First-principles data

* InKAs (C2/m): HSE06 hybrid DFT calculated band-gap energy 0.91 eV
* AsCl<sub>3</sub> (R-3), at a pressure of 4 GPa: evGW0@PBEsol calculated band-gap energy 5.16 eV
* WMg<sub>3</sub>N<sub>4</sub> (C2/m), (001) in-plane biaxial strain of -0.5%: RS-DDH calculated band-gap energy 3.24 eV
* Ga<sub>6</sub>AuCa (P4/mmm): HSE06 hybrid DFT calculated band-gap energy 0.00 eV
* HfZr5N5 (C2/m): r2SCAN meta-GGA calculated band-gap energy 0.00 eV
* NbBaO<sub>3</sub> (P6<sub>3</sub>/mmc): HSE06 hybrid DFT calculated band-gap energy 0.00 eV
* ZnSiP<sub>2</sub> (Pna2<sub>1</sub>), uniaxially strained by +0.75% along [100]: HSE06 hybrid DFT calculated band-gap energy 2.30 eV; vs expt.: unstrained ZnSiP2 (chalcopyrite, I-42d): band gap = 2.07 eV (pseudodirect)
* Al<sub>2</sub>CuNi<sub>3</sub>Hf<sub>2</sub> (P3m1): rSCAN calculated band-gap energy 0.00 eV
* Ga2SeTe2 (Imm2), +0.75% uniaxial strain along [100]: HSE06 hybrid DFT calculated band-gap energy 1.94 eV; vs expt.: unstrained Ga2SeTe2 (defect zincblende, vacancies without long-range order, F-43m): band gap = 1.27 eV (optical transmission and reflectance)
* GeSi<sub>3</sub>O<sub>8</sub> (Cmmm): DD-PBE0 calculated band-gap energy 6.98 eV
* AlWTi<sub>2</sub> (P4/mmm): DFT-LDA calculated band-gap energy 0.00 eV
* Na2I3Br (C2/m): DD-RSH-CAM calculated band-gap energy 3.43 eV
* NbFeBiSrO<sub>6</sub> (R3): B1WC calculated band-gap energy 2.32 eV
* In<sub>2</sub>Pd<sub>4</sub>Zr<sub>3</sub> (P-3m1), at a pressure of 3 GPa: HSE06 hybrid DFT calculated band-gap energy 0.00 eV
* HfZr2NbTe8 (P2/m): r2SCAN+D3(BJ) calculated band-gap energy 0.00 eV
* MnCo5Tl6 (Cmmm), +2% biaxial strain in the (001) plane, other dimensions held: HSE06 hybrid DFT calculated band-gap energy 0.00 eV